Formula  Space group  System  measured  Theory  Remark  Result
ordered Sc0.5In0.5N  R-3m  -  -  vdW-DF-cx  -  me* 0.66 m0
LiFeSbO4  Pnma  -  -  PBEsol  not the ground state  total magnetic moment per atom 0.60 μB/atom
Ga3AlN2As2  P-4m2  -  -  LDA  -  computed energy band gap 0.00 eV
HfZrO4  I41/a  +1% uniaxial strain along [001]  -  PBE  -  mean lateral strain ε_lat -0.094 %
MoCoNi  P3m1  -  -  EAM (force field)  -  C11 182.0 GPa; C12 90.59 GPa; C13 72.36 GPa; C33 240.4 GPa; C44 29.77 GPa
SrBiO2I  Cmcm  (010) in-plane biaxial strain of +1%, no out-of-plane cell relaxation  -  PBEsol  -  static εr 14.6
PdIn  Pm-3m  -  -  r²SCAN  -  V/N 17.5 Å³/atom
MgZn6O7  Imm2  biaxial ε∥ = +2%, (001) plane  -  PBE+D3(BJ)  -  computed energy band gap 1.06 eV
Sc3InAl2N6  C2  -  -  PBEsol  -  directionally averaged hole effective mass (harmonic mean) 0.500 m0
cubic BaTiO3  Pm-3m  biaxial ε∥ = +1%, (111) plane  unstrained BaTiO3 (phase not stated): electron mass 10 m_e (smallest effective mass, slightly oxygen-deficient)  PBE  -  me* 0.61 m0
TiSnS4  I-4  -  -  LDA  without LO-TO splitting  maximum zone-center phonon frequency (no LO-TO splitting) 431 cm⁻¹
GaSc2AlN4  P2/m  -  -  PBE  without LO-TO splitting  maximum zone-center phonon frequency (no LO-TO splitting) 652 cm⁻¹
Pt4S3Se4Te  Pm  biaxial ε∥ = +2%, (001) plane  -  rev-vdW-DF2  -  strain-induced change in total energy 4.599 meV atom⁻¹; average of the two in-plane principal stresses (tension taken as positive) 1.735 GPa
ordered WS1.25Se0.75  Cm  Cm-ordered, unlike-pair fraction 25%  -  PBE+D3(BJ)  -  V/N 18.3 Å³/atom
HfS2  P-3m1  lattice parameters set to HfSe2 values  -  PBE+D3(BJ)  -  mean NN distance 2.570 Å; mean distance between the sulfur site and the 3 closest atoms 2.570 Å
LiSbO2  Pmma  (001) in-plane biaxial strain of +3%, no out-of-plane cell relaxation  -  HSE06@PBE  -  computed lowest direct band-gap energy E_dir 3.020 eV
Cu4Zn4AsP3  P-43m  -  -  PBEsol  doubtful: it includes the strain energy of another functional's geometry  formation enthalpy -0.05 eV atom⁻¹
WPtS4  P2/m  -  -  PBE+D3(BJ)  -  formation enthalpy -0.41 eV atom⁻¹
In4P2AsSb  R3m  -  -  PBEsol  -  formation enthalpy -0.13 eV atom⁻¹
IrPt2NiSi4  Pm  biaxial ε∥ = -1.5%, (100) plane  -  PBE  -  mean density of states in a window of roughly ±0.2 eV centred on EF 0.240 states/eV per atom
zinc-blende ZnS  F-43m  +1.6% biaxial strain in the (001) plane  unstrained ZnS (F-43m): highest zone-centre phonon 276.9 cm⁻¹ (inelastic neutron scattering at room temperature)  PBEsol  without LO-TO splitting  maximum zone-center phonon frequency (no LO-TO splitting) 275 cm⁻¹
InGaSSe  -  nanosheet, biaxially strained in plane by -0.75%  -  PBE  -  wavenumber of the lowest-lying optical phonon at the Brillouin zone centre (negative if imaginary) 50.87 cm⁻¹
Al2AsBi  R3m  -  -  PET-OMat-S (machine-learned potential)  -  formation enthalpy -0.12 eV atom⁻¹
GaTaCGe  P3m1  biaxial ε∥ = -1%, (0001) plane  -  PBE  -  a-axis lattice constant 3.315 Å; c 14.51 Å; D_calc 8.065 g/cm3; mean NN distance 2.214 Å; min. Ga–1NN distance 1.979 Å; longest center-to-vertex distance in the Ga coordination polyhedron 2.644 Å